Calculated properties

Measurements on MnWO4 (P2/c) find a bulk modulus of 131 GPa (single crystal, high-pressure single-crystal diffraction of Macavei and Schulz). Within revPBE, Reuss's bound, as under hydrostatic pressure, hübnerite (manganese tungsten oxide) is found to have a bulk modulus B of 97 GPa.
Experimentally, Li2O (Fm-3m) has a formation enthalpy of -596 kJ/mol (298 K). Within hybrid DFT (HSE06), dilithium oxide (Li2O) [No. 225] is found to have a formation enthalpy of -1.89 eV/atom.